Calculated properties

Task: estimate the PBE0 result for PbSi3C4 (space group Pmm2).
Answer: calculated direct band gap 2.617 eV

Q: What does SCAN give for stishovite (SiO2) (remark: doubtful: it includes the strain energy of another functional's geometry)?
A: The total energy with respect to the P1 structure is 64.95 meV/atom.

Q: What does PET-OMat-S (machine-learned potential) give for WSnS2Te2 (space group Imm2)?
A: The volume per atom is 30 Å³/atom.

Q: What does DFT (PBEsol) give for BiO2 (space group P42/mnm) (uniaxial strain ε = +3.6% along [001])?
A: The volume per atom is 15 Å³/atom.
Experimentally, unstrained BiO2 (P21/m) has a volume of 23.80 Å³/atom (298 K, diffraction).

Task: estimate the DFT (PBE) result for ZrTiSe4 (space group P21).
Answer: volume per atom 23 Å³/atom
When ZrTiSe4 (P2/m) is measured, the volume is 23.13 Å³/atom (diffraction).

Task: estimate the PBE+D3(BJ) result for Al2NP (space group R3m).
Answer: bulk modulus B 118 GPa

Q: What does PBEsol+D3(BJ) give for As3N5 (space group Imm2) (+2.4% biaxial strain in the (100) plane, other dimensions held) (remark: doubtful)?
A: The harmonic mean of the directional hole effective masses is 1.424 m₀.

Task: estimate the PET-OMAD-S (machine-learned potential) result for NaLiC2 (space group Imm2) ((010) plane strained biaxially by +1%).
Answer: strain-induced change in total energy 0.420 meV/atom and average in-plane stress (tensile positive) 0.466 GPa

Q: What does DFT (PBE) give for MoRu (space group P4/mmm) (on the lattice of MoCu)?
A: The density of states within about 0.2 eV of the Fermi energy is 1.163 states/eV per atom and the average Fermi velocity is 5.783 10⁵ m/s.

Q: What does BLYP give for Fe3PtB4 (space group Pm) (remark: doubtful: the average over energy may be far from the value at the Fermi level itself, and can even change the other way)?
A: The density of states within about 0.2 eV of the Fermi energy is 0.594 states/eV per atom.

Task: estimate the DFT (LDA) result for BaCaHf2O6 (space group P4/mmm) (using the BaCaTi2O6 cell parameters).
Answer: nearest-neighbor distance averaged over all atoms 2.085 angstrom and average distance from the Hf site to its 6 nearest neighbors 1.941 angstrom

Q: What does DFT (r2SCAN) give for Ca2ZnO3 (space group P-6m2)?
A: The formation energy is -2.5 eV atom⁻¹.

Q: What does DFT (r2SCAN) give for fluorite-type LaH2 (space group Fm-3m)?
A: The lowest optical phonon frequency at Γ (imaginary shown as negative) is 803.6 cm⁻¹.

Task: estimate the rev-vdW-DF2 result for Fe2SeTe (space group P4mm).
Answer: volume per atom 19 Å³/atom

Task: estimate the DFT (PBEsol) result for CdNiSeTe (space group R3m).
Answer: volume per atom 24 Å³/atom

Task: estimate the DFT (PBE) result for Cu2ZnSnSe4 (space group I-42m) ((001) plane strained biaxially by +4.5%) (remark: doubtful).
Answer: strain perpendicular to the (001) plane -5.740 %

Q: What does DFT (PBEsol) give for CaSnPbCl6 (space group P312)?
A: The volume per atom is 29 Å³/atom.

Q: What does DFT (PBEsol) give for LiTaF3 (space group P63/mmc)?
A: The formation energy is -1.9 eV atom⁻¹.

Q: What does DFT (PBEsol) give for Bi2RuFeO6 (space group R3) ((0001) plane strained biaxially by +2%)?
A: The spin polarization near the Fermi level is 18.99 %, the maximum site-projected spin moment is 3.609 μ_B, the strain-induced change in total energy is 7.175 meV/atom and the average in-plane stress (tensile positive) is 4.964 GPa.

Q: What does PBE+U give for Cs2FeF4 (space group I4/mmm)?
A: The maximum site-projected spin moment is 3.770 μ_B.

Task: estimate the DFT (r2SCAN) result for TiNbCo4 (space group F-43m) (remark: doubtful).
Answer: formation energy -0.1 eV atom⁻¹

Task: estimate the DFT (PBE) result for VBGe2 (space group R3m).
Answer: magnetization M 0.8 μB per atom

Task: estimate the SevenNet-0 (machine-learned potential) result for Pb2Si3C3Sn2 (space group R3m) (remark: doubtful: it includes the strain energy of another functional's geometry).
Answer: formation energy 0.3 eV atom⁻¹

Task: estimate the DFT (PBE) result for Nb3AsP2 (space group Imm2) (uniaxial strain ε = +1% along [100]).
Answer: strain-induced change in total energy 1.117 meV/atom and axial stress under uniaxial loading (tensile positive) 2.245 GPa